Calculated properties

[PBE] MgZnSn₂O₆ (space group R3, No. 146), neutral Sn vacancy (site 1 of 2), supercell size: 40 atoms: net spin moment of the cell = 4 μB, largest spin moment on one atom = 0.568 μB
[r²SCAN] KNaTe(001) (space group Pnma, No. 62), 13.9 Å thick film: ionization potential = 3.63 eV
[r2SCAN+rVV10] CdH2O2 (space group P-3m1), sheet, 4 layers (remark: doubtful): hole mass (harmonic mean over directions) = 1.055 m_e
[LDA] Ga₂Al₂PAs₃ (space group P3m1, No. 156), Te-for-As substitution (next to 3 Al and 1 Ga), dopant: Te, 16.7% (remark: doubtful): net spin moment of the cell = 0.000 μB, largest spin moment on one atom = 0.000 μB
[HSE06] PdPtS₂ (space group I4₁22, No. 98) (remark: doubtful): theoretical band gap = 0.98 eV
[LDA] 3R-molybdenum disulfide, free-standing 2D crystal, number of layers: 3 (remark: doubtful): ionization potential = 5.41 eV [expt.: MoS2 (2H monolayer, P63/mmc): ionisation energy 6.02 eV (monolayer, UPS)]
[PET-OMat-S (machine-learned potential)] Al3BP4 (space group P-43m): energy of mixing from BP and AlP in the F-43m structure = 154.9 meV/atom
[PBEsol] cuprite-type silver oxide (space group Pn3̄m, No. 224), neutral O vacancy, 48-atom cell, O-rich growth conditions: formation energy = 0.50 eV
[revPBE] HgZn₃Te₃Se (space group Cm, No. 8): electron effective mass = 0.06 m_e
[HSE06] AlBAs₂, (112̄0) thin film, ~9 Å thick ({110} of the parent cubic lattice), outermost As replaced by P: theoretical smallest direct gap = 1.526 eV
[PBEsol] orthorhombic palladium monosilicide(001), 6.1 Å thick film: work function = 4.58 eV
[r²SCAN] ZrTiGe₂Si₂ (space group F222, No. 22): volume = 16.2 Å³/atom